First-principles data

According to DFT (r2SCAN), MgZn4S4Se (space group R3m) (ε_biax = +3% in the (0001) plane, all other strains zero) (remark: without LO-TO splitting) has a maximum zone-center phonon frequency (no LO-TO splitting) of 368 cm⁻¹.

According to DFT (r2SCAN), KBiSeTe (space group R3m) (remark: without LO-TO splitting) has a maximum zone-center phonon frequency (no LO-TO splitting) of 144 cm⁻¹.

At the hybrid DFT (HSE06) level, ZnWN2 (space group P63mc) (remark: without LO-TO splitting) shows a maximum zone-center phonon frequency (no LO-TO splitting) of 897 cm⁻¹.

As measured, unstrained BaO (Fm-3m) has a highest zone-centre phonon of 146 cm⁻¹ (infrared TO mode). At the DFT (r2SCAN) level, NiAs-type barium monoxide (-1.2% [1-100] uniaxial strain) (remark: without LO-TO splitting) shows a maximum zone-center phonon frequency (no LO-TO splitting) of 434 cm⁻¹.

At the DFT-PBEsol level, In2Al2As3Bi (space group Pmm2) (remark: without LO-TO splitting) shows a maximum zone-center phonon frequency (no LO-TO splitting) of 336 cm⁻¹.

According to PBEsol+U, silver zinc phosphate (space group I-4) (-0.8% (001) biaxial strain) (remark: without LO-TO splitting) has a maximum zone-center phonon frequency (no LO-TO splitting) of 996 cm⁻¹.

According to DFT (r2SCAN), Al2Ga2SbAs3 (space group Pmm2) (+1.5% (001) biaxial strain) (remark: without LO-TO splitting) has a maximum zone-center phonon frequency (no LO-TO splitting) of 367 cm⁻¹.

At the DFT-PBEsol level, ordered In0.5Al0.5Au (space group P4/mmm) (remark: without LO-TO splitting) shows a maximum zone-center phonon frequency (no LO-TO splitting) of 182 cm⁻¹.

According to PET-MAD-S 1.6+D3(BJ) (machine-learned potential), Mo2W2Se7S (space group Cm) (uniaxial strain ∥ [001]: -1.5%, transverse dimensions constant) (remark: without LO-TO splitting) has a maximum zone-center phonon frequency (no LO-TO splitting) of 402 cm⁻¹.

At the DFT (r2SCAN) level, Li2Nb2Se3Te (space group P3m1) (remark: without LO-TO splitting) shows a maximum zone-center phonon frequency (no LO-TO splitting) of 383 cm⁻¹.

At the DFT (r2SCAN) level, ordered Sn0.2Si0.8C (space group I-4m2) (remark: without LO-TO splitting) shows a maximum zone-center phonon frequency (no LO-TO splitting) of 894 cm⁻¹.

At the DFT (r2SCAN) level, CdHg3S2Te2 (space group Amm2) (remark: without LO-TO splitting) shows a maximum zone-center phonon frequency (no LO-TO splitting) of 244 cm⁻¹.